According to MACE-MPA-0+D3(BJ) (machine-learned potential), orthorhombic HAlO2 in Pmmn has a bulk elastic modulus of 75 GPa. In the lab, HAlO2 (Pmn21) shows a bulk modulus of 162.9 GPa (single crystal, Brillouin scattering).
At the r2SCAN meta-GGA level, orthorhombic Si5C4Ge in Imm2 shows a cell volume per atom of 11.9 Å³ per atom.
At the DFT-LDA level, trigonal Al3BN4 in P3m1 (at p = 4 GPa) shows an a-axis lattice constant of 2.945 Å, a unit-cell parameter c of 9.531 Å, a calculated density of 3.427 g/cm3, an average distance from each atom to its closest neighbor of 1.736 Å, a minimum distance from B to its nearest neighbors of 1.503 Å and a d_max from B to its first coordination shell of 1.503 Å.
At the PET-OMat-S (machine-learned potential) level, orthorhombic NbMo in Cmmm ((100) plane strained biaxially by +3%, remaining dimensions unchanged) shows a wavenumber of the lowest-lying optical phonon at the Brillouin zone centre (negative if imaginary) of 166.0 cm^-1.
At the DFT (PBEsol) level, Hf2N in P42/mnm shows an electronic density of states near the Fermi level (within about 0.2 eV) of 0.422 states/eV per atom.
According to DFT (PBE), tetragonal Ba2SnTiO6 in P4mm has an energy per atom referenced to the P4/mmm structure of -14.57 meV per atom.
At the DFT (PBE) level, VO2(B) in C2/m (+1.8% shear strain between [010] and [001]) shows an electronic density of states near the Fermi level (within about 0.4 eV) of 0.384 states/eV per atom, a spin polarization near the Fermi level of 95.17 % and a largest atomic spin magnetic moment of 1.271 μ_B.
At the r2SCAN meta-GGA level, monoclinic Cd3ZnS3Se in Pm (+1.5% [010] uniaxial strain) shows a d_max from Cd to its first coordination shell of 2.665 Å and an average transverse strain of -0.520 %.
According to GLLB-SC, monoclinic SnSi2O6 in C2/c has a calculated Eg (direct) of 6.253 eV.
At the AM05 level, monoclinic MgZn4O5 in Cm (remark: doubtful: it includes the strain energy of another functional's geometry) shows a heat of formation of -1.64 eV per atom.
According to PBE0@PBE, GaN in P63/mmc has a calculated band gap Eg of 2.94 eV. When GaN (P63mc) is measured, the band gap is 3.39 eV (300 K).
According to DFT (PBE), orthorhombic CdZn2O3 in Cmc21 (biaxial ε∥ = +2%, (001) plane) has a calculated Eg (direct) of 0.254 eV.
According to r2SCAN meta-GGA, GaNbC2 in P63mc (remark: doubtful: it includes the strain energy of another functional's geometry) has a heat of formation of 0.20 eV per atom.
At the TPSS level, monoclinic In2GaAlN4 in Pm shows an electron band mass of 0.08 m_0.
At the r2SCAN meta-GGA level, hexagonal Ti2CN in P-6m2 shows a cell volume per atom of 11.6 Å³ per atom.
According to optB86b-vdW, trigonal Ga2CO in P3m1 has a calculated band gap Eg of 0.00 eV.
According to DFT (PBEsol), orthorhombic TiSnGe2O8 in Cmmm has an electron band mass of 0.91 m_0.
According to DFT (PBE), cubic NaBaZrBiO6 in F-43m has a calculated band gap Eg of 1.21 eV.
According to DFT (PBEsol), zinc-blende HgSe (biaxial ε∥ = +2.4%, (001) plane) has a ΔE vs. the undeformed cell of 3.582 meV per atom and a mean biaxial stress (tension positive) of 0.847 GPa.
At the DFT (PBE) level, HfNi2Si2 in I4/mmm shows a cell volume per atom of 13.6 Å³ per atom.
According to BLYP+U, monoclinic MnBiS2Cl in C2/m (biaxial ε∥ = +3%, (001) plane) has a total magnetic moment per atom of 1.00 μ_B/atom.
According to r2SCAN meta-GGA, matlockite (PbFCl) (remark: without LO-TO splitting) has a maximum zone-center phonon frequency (no LO-TO splitting) of 295 cm^-1.
At the PW91 level, monoclinic Hf2WTiO8 in Pm (remark: doubtful: it includes the strain energy of another functional's geometry) shows a heat of formation of -2.92 eV per atom.
At the DFT (PBE) level, a sheet of ZrSnS2Se2 (-0.5% biaxial strain in its plane) (remark: doubtful) shows a work function of 6.18 eV.